DFT results

TASK gives perovskite gadolinium scandate (+3% uniaxial strain along [100], other dimensions held) a largest on-site spin moment of 6.754 Bohr magnetons.
PBEsol predicts that Ba2CrSbO6 (Fm-3m) (+1.5% biaxial strain in the (111) plane, other dimensions held) has a largest on-site spin moment of 2.515 Bohr magnetons, a strain energy of 6.783 meV/atom and an average in-plane normal stress (+ tensile, − compressive) of 5.417 GPa.
r2SCAN+rVV10 gives WVTe4 (P-6m2) a largest on-site spin moment of 1.249 Bohr magnetons.
r²SCAN predicts that thallium cobalt trichloride (P63/mmc) (-1.6% biaxial strain in the (10-10) plane) has a largest on-site spin moment of 2.603 Bohr magnetons.
HSE06+D3(BJ) gives V2CdCl6 (C2/m) (remark: not the ground state) a largest on-site spin moment of 2.639 Bohr magnetons.
optB88-vdW gives Ca2CoO3 (P-3m1) a largest on-site spin moment of 2.541 Bohr magnetons.
rMS-RPBEl gives MoN2F4 (P-1) (+0.8% uniaxial strain along [100]) a largest on-site spin moment of 1.744 Bohr magnetons.
r²SCAN gives NiCN2 (Cmcm) a largest on-site spin moment of 1.519 Bohr magnetons.
r2SCAN+rVV10 predicts that VCuNi (P-6m2) (on the lattice of VPtNi) (remark: doubtful) has a largest on-site spin moment of 0.192 Bohr magnetons.
TASK predicts that double perovskite Ba2MnWO6 (Fm-3m) (remark: not the ground state) has a largest on-site spin moment of 4.526 Bohr magnetons. Measurements on it find an ordered moment of 4.5 μB (cubic double perovskite, for Mn, 2 K, neutron powder diffraction).
OFR2 predicts that SrPbFeNbO6 (F-43m) (remark: not the ground state) has a largest on-site spin moment of 4.002 Bohr magnetons.
MVS predicts that PtNi3O6 (R3) (+2% biaxial strain in the (0001) plane) has a largest on-site spin moment of 1.610 Bohr magnetons.